Computed values

| Crystal | Space group | System | experiment | Theory | Remark | Result |
|---|---|---|---|---|---|---|
| Pb4S3Se | P21/m | (010) surface, 6.3 Å film | - | DFT-r2SCAN | - | electron affinity 3.8 eV |
| Ti₂TaNbN₄ | No. 139 | (100) facet, 10.8 Å thick | - | r2SCAN+SOC | - | surface energy 1.3 J/m2 |
| Pb₅Se₃Te₂ | No. 71 | (010) facet, 9.4 Å thick | - | HISS+SOC | - | electron affinity 4.4 eV |
| Au₂Bi₃ | No. 194 | (0001) facet, 20.0 Å thick | - | rMGGAC | - | density of states within about 0.2 eV of the Fermi level 0.510 states/eV per atom |
| Heusler TiPd₂In | - | (110) facet, 6.7 Å thick | - | DFT-r2SCAN | - | mean distance to the nearest neighbour 2.689 Å; distance between the film's outermost nuclei 4.874 Å; shortest distance between two atoms 2.663 Å |
| BaMnPtO₆ | No. 149 | (112̄0) facet, 5.1 Å thick | - | r2SCAN+rVV10 | - | net magnetic moment 0.1 μB/atom |
| YNbN2 | P63/mmc | - | - | DFT-HSE06 | doubtful: the average over energy may be far from the value at the Fermi level itself, and can even change the other way | density of states within about 0.4 eV of the Fermi level 0.009 states/eV per atom |
| Mg4CoRh3Si2 | Amm2 | - | - | DFT (LDA) | - | density of states within about 0.4 eV of the Fermi level 0.462 states/eV per atom |
| Pb₄SnS₅ | No. 87 | (100) facet, 18.6 Å thick | - | DFT (LDA) | doubtful: it includes the strain energy of another functional's geometry | surface energy 0.4 J/m2 |
| Pt₃S₂Te₄ | - | two-dimensional crystal | - | SCAN | doubtful: it includes the strain energy of another functional's geometry | formation energy -0.5 eV/atom |
| β-technetium trichloride | - | - | - | PBEsol+DMFT | - | largest lasting moment of a d shell in the paramagnet 0.768 μB; largest instantaneous moment of a d shell 1.682 μB; mass enhancement of the quasiparticles 1.966 |
| WSnS₄ | No. 8 | - | - | DFT (LDA) | doubtful: it includes the strain energy of another functional's geometry | formation energy -0.4 eV/atom |
| MgBePb₂P₄ | No. 82 | - | - | DFT (LDA) | - | volume 23 Å³/atom |
| V₄AuSiC₂ | No. 187 | (112̄0) facet, 7.3 Å thick | - | r2SCAN+SOC | - | density of states within about 0.2 eV of the Fermi level 0.773 states/eV per atom |
| Ca₂Pd₃Sn₂ | No. 160 | - | - | SevenNet-0 (machine-learned potential) | - | shear modulus (Hill average) 20.83 GPa; Young's modulus (Hill average) 56.42 GPa; elastic constant C11 97.85 GPa; elastic constant C12 56.57 GPa; elastic constant C13 47.78 GPa; elastic constant C33 84.28 GPa |
| barium trisulfide (BaS₃) | No. 41 | - | BaS3 (P21212): volume = 24.16 Å³/atom (diffraction) | DFT-PBEsol | - | volume 27 Å³/atom |
| Mg₃YCu₃ | No. 176 | (0001) facet, 6.5 Å thick | - | DFT (LDA) | doubtful: it includes the strain energy of another functional's geometry | surface energy 1.4 J/m2 |
| FeCoPt2 | Cm | - | - | DFT-PBEsol | - | lattice constant a 8.850 Å; lattice constant b 2.680 Å; lattice constant c 4.563 Å |
| LiBaGaP₂ | No. 12 | (100) facet, 10.8 Å thick | - | PET-OMAD-S+D3(BJ) (machine-learned potential) | - | surface energy 1.2 J/m2 |
| Bi₄Y₃InO₁₂ | No. 1 | - | - | MACE-MPA-0 (machine-learned potential) | - | formation energy -2.3 eV/atom |
| PbCdSn₂TeSe₃ | No. 47 | - | - | DFT-PBEsol | - | mean distance from Te to its 6 nearest neighbours 3.037 Å |
| Mg5Zn | R32 | neutral Mg-on-Zn antisite, 48-atom cell, Zn-rich | - | DFT (LDA) | doubtful: it includes the strain energy of another functional's geometry | formation energy -0.1 eV |
| MnNiP | No. 129 | (100) facet, 8.4 Å thick | - | MS-B86bl | - | work function 4.5 eV |
| In4Al3As6Sb | Cm | neutral As vacancy (site 2 of 6), 42-atom cell | - | r2SCAN+rVV10 | doubtful: the moment doesn't fit the electron count, so bands are partly filled on this k-mesh | net spin moment of the cell 0.877 μB; largest spin moment on one atom 0.086 μB |
| Ti₄TaRu₃Cu₂ | No. 8 | neutral vacant Ti site (Va_Ti) (site 1 of 4), vs. pure elements, 30 atoms/cell | - | DFT-HSE06 | doubtful: it includes the strain energy of another functional's geometry | formation energy 3.1 eV |
| MgCu₈In₃ | No. 8 | Zn replacing In (Zn_In) (next to 12 Cu, 1 In and 3 Mg), 1/9 substitution | - | HISS | - | density of states within about 0.4 eV of the Fermi level 0.293 states/eV per atom |
| SrRuRhP₂ | No. 119 | (100) facet, 3.9 Å thick | - | DFT (LDA) | doubtful: it includes the strain energy of another functional's geometry | surface energy 1.7 J/m2 |
| cubic KTO | - | Ra replacing K (Ra_K), 1/8 substitution | - | DFT-PBEsol | doubtful | substitution energy -1.4 eV |
| Pd₂AuSi₄ | No. 166 | Ge replacing Si (Ge_Si) (7-fold site), 1/28 substitution | - | MACE-MPA-0 (machine-learned potential) | - | substitution energy 0.2 eV |
| TiNiZnIn | F-43m | - | - | DFT-r2SCAN | - | volume 15 Å³/atom |
| hafnia (HfO₂) | No. 137 | (100) facet, 5.3 Å thick | - | DFT-r2SCAN | doubtful: the cell's symmetry or starting geometry may have kept it from a lower structure | surface energy 2.0 J/m2 |
| D022 TiAl3 | I4/mmm | Bi substituting for Al (site 2 of 2), 1 in 27 | - | DFT-PBEsol | - | density of states within about 0.4 eV of the Fermi level 0.399 states/eV per atom |